Computed values

Al$_{5}$SiS$_{4}$ in I4/m, pressure: 12 GPa / r2SCAN meta-GGA / electronic density of states near the Fermi level (within about 0.2 eV) 0.242 states/eV per atom
PtSSe in P3m1, +1.5% biaxial strain parallel to (0001) / rev-vdW-DF2 / volume 19.3 Å3/atom
BaGeAs$_{2}$O$_{8}$ in C2/m / LAK / onset energy of strong light absorption (abs. coeff. 10/μm) 5.268 eV / reflectance (589 nm) 8.297 % / 589 nm refractive index 1.809 / Im(ñ) at 589 nm 0.000 / 193 nm refractive index 2.128 / Im(ñ) at 193 nm 0.402
LuZrSi2 in Amm2 / HSEsol (remark: doubtful: differences from other cells or methods may come from unequal k-meshes, smearings or other settings) / electronic density of states near the Fermi level (within about 0.2 eV) 0.322 states/eV per atom
Ca$_{4}$O$_{2}$TeSe in Amm2 / HSE06 hybrid DFT / onset energy of strong light absorption (abs. coeff. 10/μm) 3.730 eV / reflectance (589 nm) 15.02 % / 589 nm refractive index 2.265 / Im(ñ) at 589 nm 0.000 / 193 nm refractive index 2.184 / Im(ñ) at 193 nm 1.831
TiTa$_{2}$C in Cmmm / r2SCAN meta-GGA / density 11.56 g/cm3 / average nearest-neighbor distance 2.164 Å / lattice constant a 4.635 Å / b-axis length 8.660 Å / lattice parameter c 3.019 Å / average nearest-neighbor distance at the 2-coordinate Ti site 2.317 Å
HfCr$_{2}$N in Cmmm / BLYP / formation enthalpy -0.53 eV atom⁻¹
CdPd2Zn in Fm-3m / DFT-LDA / electronic density of states near the Fermi level (within about 0.2 eV) 0.387 states/eV per atom / Fermi velocity averaged over the Fermi surface 8.182 10⁵ m/s / elastic constant C$_{11}$ 162.2 GPa / elastic constant C$_{12}$ 174.4 GPa / elastic constant C$_{44}$ 74.05 GPa
TiCrB$_{4}$ in P6/mmm / PBEsol+DMFT / largest long-lived d-shell local moment in the paramagnetic state 0.563 μ_B / maximum equal-time d-shell moment 1.969 μ_B / QP mass enhancement 1.426
TaTiCo$_{4}$Mo$_{2}$ in P$\bar{4}$m2 / PET-OMat-S (machine-learned potential) / volume 13.3 Å3/atom
Al$_{4}$B$_{2}$N$_{4}$AsP in Cm, in the unit cell of Ga$_{4}$B$_{2}$N$_{4}$AsP / DFT (PBEsol) / m$_{h}$* (harmonic average over directions) 0.408 m₀
orthorhombic Ge₄SSeTe₂ in Fmm2, No. 42 / PET-MAD-S 1.6 (machine-learned potential) / volume 25.3 Å3/atom
Bi$_{3}$SbSe$_{3}$ in P2$_{1}$/m / DFT (PBEsol) (remark: doubtful) / electron effective mass m* 0.09 m₀
Ag$_{3}$CuSe$_{2}$ in R32 / rVV10+SOC / calculated E$_{g}$ 0.00 eV
Bi$_{2}$SbS$_{4}$ in Imma / r2SCAN meta-GGA / lattice constant a 7.908 Å / b-axis length 11.14 Å / lattice parameter c 8.452 Å / density 5.959 g/cm3 / average nearest-neighbor distance 2.805 Å / minimum first-shell distance around Bi 2.787 Å
Bi$_{2}$Se$_{3}$ in P$\bar{3}$m1 / rev-vdW-DF2 / B$_{0}$ 31 GPa [observed: Bi2Se3 (rhombohedral tetradymite, R-3m): bulk modulus 53 GPa (300 K, high-pressure powder XRD)]
NiGe in C2/m, +1.5% biaxial strain parallel to (001) / r2SCAN meta-GGA / largest Ge–ligand distance in the first coordination shell 2.528 Å / (001) out-of-plane strain -1.160 %
C$_{12}$H$_{18}$Cd$_{2}$Cl$_{4}$N$_{6}$Te$_{2}$ in P$\bar{1}$ / rVV10 (remark: without LO-TO splitting) / highest phonon wavenumber at q = 0 (without LO–TO splitting) 3320 cm⁻¹
Rb$_{2}$LaBiS$_{4}$ in P2/m, pressure: 1 GPa / HSE06 hybrid DFT / lattice constant a 7.270 Å / b-axis length 4.204 Å / lattice parameter c 7.981 Å / density 4.624 g/cm3 / average nearest-neighbor distance 2.968 Å / minimum first-shell distance around Bi 2.839 Å
Sn4PbTe5 in I4/mmm / HSE06 hybrid DFT / calculated smallest direct gap 0.412 eV
YInHf$_{2}$O$_{7}$ in Imma, in the unit cell of YInIr$_{2}$O$_{7}$ / v2-sregTM / calculated E$_{g}$ 1.69 eV
Cd$_{2}$Hg$_{3}$S$_{2}$Se$_{3}$ in Cm, -1.2% biaxial strain parallel to (100) / r2SCAN meta-GGA / volume 27.6 Å3/atom
AgI3 in R-3m, at 4.5 GPa / MS0 / volume 33.6 Å3/atom
ZrS$_{2}$O$_{6}$ in P$\bar{3}$m1 / r2SCAN+D3(BJ) / density 3.187 g/cm3 / average nearest-neighbor distance 1.584 Å / lattice constant a 5.332 Å / lattice parameter c 5.321 Å / average nearest-neighbor distance at the 3-coordinate S site 1.523 Å
tetragonal tungsten bronze K$_{2}$LaNb$_{5}$O$_{15}$ in P4/mbm, biaxially strained by -3.6% in the (001) plane, cell otherwise fixed / GW (G0W0 from r2SCAN) / calculated E$_{g}$ 3.28 eV
AgBiTe2 in P4/mmm / MS0 / electronic density of states near the Fermi level (within about 0.4 eV) 0.462 states/eV per atom / ΔE relative to R$\bar{3}$m 97.34 meV atom⁻¹
InGa$_{3}$BP$_{5}$ in R3m / DFT (PBEsol) (remark: doubtful: the gap is so narrow that the bands may be crossed or inverted) / calculated E$_{g}$ 0.13 eV
ZnGeO3 in Amm2 / SevenNet-0 (machine-learned potential) / volume 14.8 Å3/atom
Co2IrNi2Al5 in Amm2 / DFT (PBEsol) / electronic density of states near the Fermi level (within about 0.2 eV) 0.522 states/eV per atom
Cu$_{2}$ZnSnSe$_{4}$ in I$\bar{4}$2m / HSE06 hybrid DFT / calculated E$_{g}$ 0.62 eV [observed: Cu2ZnSnSe4 (tetragonal (kesterite or stannite), I-4): band gap 0.93 eV (300 K, spectroscopic ellipsometry)]
MgCd2HgS4 in I-42m, +1.6% uniaxial strain along [100], other dimensions held / DFT-LDA / electron effective mass m* 0.12 m₀
PtS$_{2}$O$_{8}$ in C2/m / rev-vdW-DF2 / median optical transition energy 5.638 eV